Calculated properties

compound	space group	system	method	calculated band-gap energy [eV]	expt.
SnS2	C2/m, monoclinic	-	DFT-LDA	1.2	SnS2 (CdI2 type, berndtite, P-3m1): band gap 2.2 eV
CoIrPt4Al8	C2/m	-	HSE06 hybrid DFT	0.0	-
Ca2Sn2AsP	-	(110)-cut slab, slab thickness of about 12 Å	HISS+SOC	0.0	-
Pd2Te	-	(001)-cut slab, approximately 12 Å thick, with Ni on the outermost Pd sites	HSE06 hybrid DFT	0.0	-
Li2BeSn	F-43m, cubic	-	TM	0.0	-
(101) Ir5InGa4 surface	P4/mmm, tetragonal	11.8 Å thick layer	DFT-LDA	0.0	-
(100) Al5P2Sb3 surface	I-4m2, tetragonal	8.3 Å thick layer	DFT-LDA	0.6	-
(010) Au2GaTe3 surface	Cc, monoclinic	13.1 Å thick layer	DFT (PBEsol)	0.0	-
LaZnPS	R-3m, rhombohedral	-	r2SCAN meta-GGA	0.5	-
MgCu5	-	(110)-cut slab, approximately 10 Å thick, {311} in cubic notation, with gold replacing the outermost copper	HSE06 hybrid DFT	0.0	-
(100) Li2O surface	P42/mnm, tetragonal	10.7 Å thick layer	sX-LDA	3.3	bulk Li2O (Fm-3m): optical gap 6.6 eV (optical absorption)
CaLaAgTe3	P21/m	-	HSE06 hybrid DFT	1.2	-
(100) Sc2Pt5Zn surface	Pbam, orthorhombic	5.6 Å thick layer	HSEsol	0.0	-
Hf4AuSnN2	P-6m2	(11-20) surface, 6.5 Å film	r2SCAN+SOC	0.0	-
HfNb2Se6	C2/m	sheet, 2 layers	HSE06+D3(BJ)	0.0	-
(101) FeCo4 surface	I4/m, tetragonal	7.6 Å thick layer	r2SCAN meta-GGA	0.0	-
(100) CuSbSe surface	Pmn21, orthorhombic	3.8 Å thick layer	r2SCAN meta-GGA	0.4	-
In2Te3	R-3c	(10-11) surface, 6.1 Å film	HSEsol	1.2	bulk In2Te3 (sphalerite, high-temperature, F-43m): band gap 1.0 eV (298 K, approximate)
Ba2SeTe	Pmmn, orthorhombic	-	HSEsol	2.3	-
orthorhombic AgGaSe2	-	-	HSE06 hybrid DFT	1.5	AgGaSe2 (Pna21): band gap 1.83 eV (nanostructure, UV-vis absorption edge extrapolation)
Fr2SnI4	I4/mmm, tetragonal	-	DFT (PBEsol)	0.8	-
(110) TiRuRhIn surface	F-43m, cubic	8.8 Å thick layer	HISS	0.0	-
SrPd2In	P63/mmc, hexagonal	-	HISS	0.0	-
(001) BiO2 surface	C2/c, monoclinic	6.6 Å thick layer	PBEsol+D3(BJ)	0.0	bulk BiO2 (C2/c): band gap 2.0 eV (powder)